Computed values

Compound & Symmetry & System & lab value & Theory & Remark & Ionisation energy [eV] \\
\hline
TiWO₅ & Pmn2₁ & (100) surface plane, 7.6 Å film & - & PBE & - & 6.92 \\
HfO2 & Pca21 & (100) surface, 13.2 Å film & - & LDA & - & 7.25 \\
NaSbSeTe & R3m & (112̄0) surface plane, 4.2 Å film & - & PBEsol & - & 4.51 \\
Hf3SeS4Te & - & sheet & - & LDA & doubtful & 5.98 \\
In₃GaTe₂Se₂ & Cm & nanosheet, 1 layer & - & PBE0@PBE & doubtful & 6.43 \\
GeSiO4 & C2221 & (110) surface, 10.0 Å film & - & PBE0@PBE & - & 9.80 \\
Si₂GeSn & P3m1 & (112̄0) surface plane, 8.1 Å film, hydrogen-capped & - & r²SCAN & - & 4.86 \\
InGaNSb & R3m & (112̄0) surface plane, 3.9 Å film & - & PBEsol & - & 5.11 \\
GaB₂N₃ & Imm2 & (100) surface plane, 8.2 Å film & - & HSE06@PBE & - & 6.72 \\
GaAlSbBi & R3m & (112̄0) surface plane, 9.0 Å film & - & PBEsol & - & 4.49 \\
beta-Sn₃N₄ & - & (0001) surface plane, 5.2 Å film & Sn3N4 (Fd-3m): ionisation energy 5.9 eV (film) & PBE & - & 5.59 \\
CuTaS₃ & Pnma & (001) surface plane, 5.8 Å film & - & PBEsol & - & 5.45 \\
WMoS₂Se₂ & Pm & nanosheet, 2 layers & - & PBE+D3(BJ) & doubtful & 4.42 \\
GeBiSbTe₄ & R3m & nanosheet, 1 layer & - & optB88-vdW & doubtful & 4.90 \\
Mg₂CdO₃ & Immm & (010) surface plane, 4.4 Å film & - & PBEsol & - & 5.09 \\
PbZnSSe & P6₃mc & (101̄0) surface plane, 10.2 Å film & - & LDA & - & 5.47 \\
AgCuS & Cmcm & (010) surface, 6.8 Å film & - & PBE & - & 4.93 \\
BiSbI₆ & P312 & nanosheet, 2 layers & - & PBE0@PBE & - & 6.86 \\
Sn₂Ge₆S₃Se₅ & - & nanosheet & - & LDA & - & 4.65 \\
MoSSe & Pm & nanosheet, 2 layers & - & PBE+D3(BJ) & doubtful & 5.24 \\
wurtzite SiGe & P6₃mc & (101̄0) surface plane, 6.8 Å film, hydrogen-capped & - & HSE06@PBE & doubtful: the k-mesh, or the interpolation on it, may be too coarse & 4.89 \\
zircon-type HfSiO₄ & - & (110) surface plane, 9.3 Å film & - & PW91 & - & 7.96 \\
beta-Ge3N4 & P63/m & (0001) surface, 7.7 Å film & - & PBEsol & - & 6.00 \\
cubic SrF₂ & - & (311) surface plane, 10.6 Å film & SrF2 (Fm-3m): ionisation energy 10.96 eV (printed as work function, Fermi energy plus half the gap) & HSE06@PBE & - & 8.72 \\
Cs₂SeBr₆ & Fm3̄m & (111) surface plane, 6.2 Å film & - & HSE06@PBE & - & 6.79 \\
Al₃BAs₄ & R3m & (112̄0) surface plane, 9.6 Å film & - & PBE & - & 4.83 \\
9R-ZnS & - & (112̄0) surface plane, 5.8 Å film & ZnS (phase not stated): ionisation energy 7.5 eV & LDA & - & 6.17 \\
GaAl₂Sb₃ & P3m1 & (112̄0) surface plane, 4.4 Å film & - & PBE & - & 5.02 \\
Ca₂Ge₂Se₃Te₃ & Cm & (010) surface plane, 4.8 Å film & - & PW91 & - & 4.95 \\
monoclinic MgWO₄ & - & (010) surface plane, 11.5 Å film & - & PBE & - & 6.99 \\
GaBP₂ & R3m & (112̄0) surface plane, 7.0 Å film & - & PBE & - & 5.37 \\
MgInAlO₄ & R3m & (112̄0) surface plane, 6.6 Å film & - & PBE0 & - & 7.22 \\